Computed values

* tetragonal intermetallic TaW [P4/nmm]: LAK average volume per atom 18 A^3/atom
* Cs2NaScI6 [Fm-3m]: GGA-PBEsol computed E_gap 2.2 eV [measured: optical gap = 3.1 eV (powder, diffuse reflectance)]
* ZrSSe, sheet, +1% biaxial strain in its plane: HSE computed min. direct gap 2.079 eV
* WC [Fm-3m]: revPBE (remark: doubtful: it includes the strain energy of another functional's geometry) energy per atom referenced to the WC-type structure 443.6 meV per atom
* monoclinic magnesium zinc oxide Mg3Zn5O8 [Cm], [100] axis strained uniaxially by -1.5%: rigid-ion Morse (force field) average volume per atom 12 A^3/atom
* monoclinic Nb4As3P [Cm]: SevenNet-0 (machine-learned potential) average volume per atom 18 A^3/atom
* orthorhombic titanium niobium oxide TiNbO4 [Pmn21], biaxial ε∥ = -1.2%, (100) plane: GGA-PBEsol average volume per atom 11 A^3/atom
* rhombohedral bismuth scandium oxide BiSc3O6 [R3]: GGA-PBE ρ_calc 5.665 g/cm^3, average nearest-neighbor distance ⟨dNN⟩ 2.108 Å, unit-cell edge length a 5.541 Å, lattice parameter c 14.55 Å, mean distance d_avg of the 6 nearest atoms from the Sc site 2.147 Å
* Nb3V2N5 [I4/mmm], -1% biaxial strain in the (001) plane: GGA-PBEsol average volume per atom 10 A^3/atom
* trigonal intermetallic Fe3Co10Pd [P3m1]: GGA-PBEsol density of states N(E) averaged over approximately EF ± 0.4 eV 1.192 states/eV per atom, spin polarization near EF -36.20 %, maximum local spin moment 2.279 μB
* monoclinic cadmium zinc oxide CdZnO2 [Cm], (001) plane strained biaxially by +2%, remaining dimensions unchanged: GGA-PBEsol computed E_gap 0.0 eV
* monoclinic Ag2TeO3 [C2/m], [100] axis strained uniaxially by -3%: GGA-PBEsol average electron effective mass 1.11 m_0
* rhombohedral NiAgAsCl [R3m], at 20 GPa: r²SCAN computed E_gap 0.0 eV
* GaSnB2 [R-3m], at 7.5 GPa: r²SCAN+D3(BJ)-ATM average volume per atom 13 A^3/atom
* orthorhombic Sb2Se3, (100) plane strained biaxially by -2.25%, remaining dimensions unchanged: HSE06@PBE (remark: doubtful: the k-points may have missed a band edge, or a crossing of bands) computed E_gap 1.3 eV [measured: unstrained Sb2Se3 (orthorhombic, Pnma): band gap = 1.2 eV (0 K, approximate)]
* monoclinic Cd3SeTe2 [Cm]: GGA-PBEsol average volume per atom 32 A^3/atom